Computed values

crystal	symmetry	system	theory	remark	result	experimental value
In3Ga3P4Sb2	P1	neutral Sb interstitial, 36-atom cell, from the pure elements	LDA	doubtful: it includes the strain energy of another functional's geometry	formation energy 1.42 eV	-
lanthanum cuprate	Cmce	K substitutional on La (K<sub>La</sub>), 1 in every 8 substituted	r2SCAN	-	length of lattice vector a 5.318 Å; lattice parameter b 13.20 Å; lattice constant c 5.327 Å; mean dopant–neighbour distance over the 8 closest atoms 2.788 Å; change in cell volume per atom -1.870 %	-
MnAu8Cu2	-	(110) film, about 8 Å thick (on the ordered crystal's own axes), with Hg for the outermost Au	WC	-	net spin moment 0.39 μ_B/atom	-
intermetallic Ca<sub>3</sub>Au<sub>2</sub>AgIn<sub>3</sub>	P31m	neutral antisite Au on the In sublattice (Au<sub>In</sub>), supercell of 27 atoms	r2SCAN	doubtful: the result may have an error that comes from the set-up or the analysis	mean outward relaxation of the nearest neighbours around the defect 0.018 Å	-
aluminum silicide (Al<sub>8</sub>Si)	I4/mmm	(101)-oriented surface, 14.4 Å thick layer	r2SCAN	-	work function Φ 4.22 eV	-
ordered AlP<sub>0.375</sub>As<sub>0.25</sub>Sb<sub>0.375</sub>	Cm	Si substitutional on As (Si<sub>As</sub>) (site 1 of 2), 1 in every 4 substituted	HSE06	-	calculated widest band gap in the vicinity of the Fermi level 1.111 eV; calculated E<sub>LUMO</sub> − E<sub>HOMO</sub> 0.000 eV	-
barium titanium vanadium oxide (BaTiV<sub>2</sub>O<sub>8</sub>)	P-3m1	(10-10)-oriented surface, 4.8 Å thick layer	vdW-DF3-opt1	doubtful: it includes the strain energy of another functional's geometry	surface energy 1.90 J m⁻²	-
cobalt nickel silicide (Co<sub>2</sub>Ni<sub>3</sub>Si<sub>10</sub>)	I4/mmm	Al substitutional on Si (Al<sub>Si</sub>) (site 3 of 3), x_Al = 2.5%	r2SCAN	-	electronic density of states near the Fermi level (within about 0.4 eV) 0.162 states/eV per atom	-
AgGa2S3I	Cm	N substituting for S (next to 2 Ag and 2 Ga), 1 in 15	HSE06	-	calculated widest band gap in the vicinity of the Fermi level 1.229 eV; calculated E<sub>LUMO</sub> − E<sub>HOMO</sub> 0.786 eV; total magnetization of the cell 1 μ_B; largest single-site spin moment (m<sub>max</sub>) 0.492 μ_B	-
HfSn3O8	P2	-	MACE-MPA-0 (machine-learned potential)	-	formation enthalpy -2.27 eV per atom	-
V2Rh3	Immm	(110) surface, 4.3 Å film	r²SCAN+SOC	-	electronic density of states near the Fermi level (within about 0.2 eV) 1.002 states/eV per atom	-
Mn	Cmcm	(001) surface, 13.1 Å film	HSE06	doubtful	electronic density of states near the Fermi level (within about 0.2 eV) 0.824 states/eV per atom	-
intermetallic LaAu<sub>2</sub>ZnGa	I-4m2	-	PBEsol	-	atomic volume 20.5 Å3/atom	-
hafnium titanium vanadium nitride (HfTi<sub>2</sub>VN<sub>4</sub>)	P4mm	Mo substitutional on Ti (Mo<sub>Ti</sub>) (site 1 of 2), 1 in every 8 substituted	r²SCAN+D3(BJ)-ATM	doubtful	ΔE<sub>sub</sub> 3.34 eV	-
Y<sub>2</sub>SbTe	P4/mmm	(110)-oriented surface, 15.3 Å thick layer	r2SCAN	-	surface energy 0.51 J m⁻²	-
IrCo4Pt	P-3m1	(10-10) surface, 9.0 Å film	PBEsol	-	work function Φ 4.95 eV	-
tantalum molybdenum vanadium carbide (Ta<sub>4</sub>MoVC<sub>6</sub>)	C2/m	(110)-oriented surface, 8.8 Å thick layer	r2SCAN	-	work function Φ 3.71 eV	-
intermetallic Mg<sub>4</sub>La<sub>2</sub>IrRh	Amm2	Li substitutional on Mg (Li<sub>Mg</sub>) (next to 2 Ir, 5 La, 4 Mg and 1 Rh), 1 in every 12 substituted	r2SCAN	-	length of lattice vector a 8.422 Å; lattice parameter b 4.242 Å; lattice constant c 10.24 Å; mean dopant–neighbour distance over the 12 closest atoms 3.186 Å; change in cell volume per atom -0.369 %	-
intermetallic Y<sub>3</sub>Fe<sub>4</sub>Ga<sub>4</sub>	I-42m	neutral antisite Ga on the Fe sublattice (Ga<sub>Fe</sub>), relative to the pure elements, supercell of 33 atoms	MACE-MPA-0 (machine-learned potential)	-	formation energy -0.27 eV	-
intermetallic Ti<sub>2</sub>CoCu	P4mm	-	SevenNet-l3i5 (machine-learned potential)	doubtful: it relaxed to a cell whose proportions differ from the given one's by over 8%	single-crystal elastic constant C44 65.92 GPa; ν (Hill average) 0.371; longitudinal acoustic velocity (polycrystalline average) 6.456 km/s; transverse sound velocity v<sub>t</sub> of the polycrystalline aggregate 2.922 km/s; elastic Debye temperature θ<sub>D</sub> 408.4 K	-
TaCrGaC	P-3m1	(11-20) surface, 7.5 Å film	r2SCAN	doubtful: differences from other cells or methods may come from unequal k-meshes, smearings or other settings	net spin moment 0.41 μ_B/atom	-
Mn3Fe4	C2/m	(110) surface, 7.6 Å film	HISS	-	largest single-site spin moment (m<sub>max</sub>) 3.774 μ_B	-
ordered MoSSe<sub>0.75</sub>Te<sub>0.25</sub>	P1	I substitutional on S (I<sub>S</sub>) (site 1 of 4), 1 in every 8 substituted	LDA	doubtful: it includes the strain energy of another functional's geometry	ΔE<sub>sub</sub> 1.63 eV	-
intermetallic Rh<sub>2</sub>CoCu<sub>2</sub>Al<sub>5</sub>	Amm2	(010)-oriented surface, 4.2 Å thick layer	PBEsol	-	mean nearest-neighbour distance 2.496 Å; extent of the slab's atomic coordinates along the surface normal 2.476 Å; shortest interatomic distance 2.416 Å	-
tantalum palladium nickel telluride (TaPdNiTe<sub>3</sub>)	-	neutral vacant Te site (Va<sub>Te</sub>) (next to 3 Pd and 1 Ta) in a sheet, relative to the pure elements, supercell of 36 atoms	PET-OMat-S (machine-learned potential)	-	formation energy 1.83 eV	-
Cs2PaF7	C2/c	neutral H interstitial, 40-atom cell, from the pure elements	SevenNet-0 (machine-learned potential)	-	formation energy 2.60 eV	-
In4AlAs3Sb2	R3m	-	HSE06	-	electronic density of states near the Fermi level (within about 0.2 eV) 0.024 states/eV per atom	-
intermetallic Hf<sub>2</sub>Sn	-	thin (001)-oriented layer, ~14 Å thick, outermost Hf replaced by Nb	PBEsol	-	mean nearest-neighbour distance 2.878 Å; z<sub>max</sub> − z<sub>min</sub> of the atomic positions 12.12 Å; substituent–host nearest-neighbor distance in the film 2.793 Å	-
barium zinc germanide (Ba<sub>3</sub>Zn<sub>2</sub>Ge<sub>4</sub>)	C2/m	(110)-oriented surface, 8.2 Å thick layer	r2SCAN	-	electronic density of states near the Fermi level (within about 0.2 eV) 0.494 states/eV per atom	-
intermetallic FeNi<sub>2</sub>	Cmcm	(001)-oriented surface, 5.2 Å thick layer	HISS	doubtful: it includes the strain energy of another functional's geometry	surface energy 1.53 J m⁻²	-
chromium antimony triselenide	Pnma	-	HSE06	-	calculated widest band gap in the vicinity of the Fermi level 1.287 eV; calculated E<sub>LUMO</sub> − E<sub>HOMO</sub> 1.287 eV; largest single-site spin moment (m<sub>max</sub>) 3.156 μ_B	band gap 0.7 eV (polycrystal, resistivity against temperature)
ordered In<sub>0.5</sub>Ga<sub>0.5</sub>S<sub>0.5</sub>Te<sub>0.5</sub>	-	neutral vacant Te site (Va<sub>Te</sub>) in a sheet, supercell of 36 atoms	r²SCAN+D4	doubtful	ionisation energy 5.94 eV	-